First-principles data

| crystal | space group | case | theory | remark | result | expt. |
|---|---|---|---|---|---|---|
| WTiCAl | R3m | neutral V_C defect, 28-atom cell | PBE | - | mean density of states in a window of roughly ±0.4 eV centred on EF 0.627 states/eV per atom | - |
| B2NP | R3m | (11-20) surface plane, 4.3 Å film | LDA | doubtful: it includes the strain energy of another functional's geometry | specific surface energy 1.30 J m⁻² | - |
| AlIn5Te3Se3 | - | 2D slab | PBEsol | - | ΔEf -0.39 eV per atom | - |
| CoRu | P4/mmm | (110) surface plane, 3.6 Å film | r2SCAN+rVV10 | doubtful | net spin moment 1.31 μ_B/atom | - |
| ordered In0.6Al0.4P | R3m | (11-20) surface plane, 4.1 Å film | PBEsol | - | electron affinity (EA) 3.73 eV | - |
| ordered Zr0.5Ti0.5Si2 | Amm2 | neutral V_Ti defect, 30-atom cell | optB88-vdW | - | mean density of states in a window of roughly ±0.4 eV centred on EF 0.255 states/eV per atom | - |
| ordered W0.5Mo0.5N | P3m1 | (11-20) surface plane, 7.2 Å film | r2SCAN | - | calculated Eg 0.00 eV | - |
| CdI2-type SnSe2 | - | - | r2SCAN+rVV10 | - | calculated direct gap Eg,dir 1.169 eV | smallest direct gap = 1.62 eV (CdI2 type (C6), direct transition, optical absorption) |
| W3Ge2Si4 | - | (100) film, about 12 Å thick ({112} on the underlying tetragonal axes) | PBE | - | work function 4.53 eV | - |
| ordered Cd0.2Hg0.8S | Imm2 | (100) surface plane, 6.2 Å film | r2SCAN | - | E_vac − E_VBM 5.81 eV | - |
| ordered Al0.75In0.25As0.25Sb0.75 | R3m | (11-20) surface plane, 4.3 Å film | r2SCAN | - | calculated Eg 1.03 eV | - |
| SnPbSTe | R3m | (11-20) surface plane, 6.6 Å film | PBE | - | E_vac − E_VBM 4.45 eV | - |
| ordered Ga0.2Al0.8As | Imm2 | (100) surface plane, 8.1 Å film | HSE06@PBE | - | calculated direct gap Eg,dir 1.842 eV | - |
| α-LiGaO2 | - | (11-20) surface plane, 4.4 Å film | WC | - | E_vac − E_VBM 5.50 eV | - |
| VPt3Se8 | P-3m1 | - | LDA | - | mean density of states in a window of roughly ±0.4 eV centred on EF 0.391 states/eV per atom; spin polarization near the Fermi level 41.33 %; max. atomic spin moment ms 1.612 μ_B | - |
| Fe4O3F5 | Amm2 | neutral V_O defect (site 2 of 3), 24-atom cell | PBE | - | mean density of states in a window of roughly ±0.4 eV centred on EF 0.483 states/eV per atom; spin polarization near the Fermi level -7.47 %; total magnetic moment per cell 1.144 μ_B; max. atomic spin moment ms 3.662 μ_B | - |
| SnPtS2Se2 | Pm | - | GLLB-SC | - | calculated direct gap Eg,dir 0.777 eV | - |
| hcp Sr | P6_3/mmc | (10-10) surface plane, 14.5 Å film | PBEsol | - | work function 2.58 eV | Sr (Fm-3m): work function = 2.59 eV (experimental value quoted from Michaelson's 1977 compilation) |
| GeSi4 | C2 | - | PBE | doubtful: it includes the strain energy of another functional's geometry | ΔEf 0.01 eV per atom | - |
| wurtzite AlAs | - | (10-10) surface plane, 14.0 Å film | LDA | - | electron affinity (EA) 4.11 eV | AlAs (F-43m): electron affinity = 3.5 eV (approximate value) |
| HgZnSe2 | P3m1 | (11-20) surface, 4.1 Å film | PBE | - | electron affinity (EA) 3.51 eV | - |
| Mg3P2 | P-3m1 | (10-11) surface plane, 12.5 Å film | PBEsol | - | E_vac − E_VBM 5.56 eV | - |
| Cd2SeS | P-4m2 | - | HSE06 | doubtful: it includes the strain energy of another functional's geometry | enthalpy of mixing ΔH_mix from the F-43m end members CdS and CdSe 5.946 meV atom⁻¹ | - |
| HfZrNb2O8 | I-42m | - | RPBE | - | enthalpy of mixing ΔH_mix from the P-4m2 end members HfNbO4 and ZrNbO4 0.018 meV atom⁻¹ | - |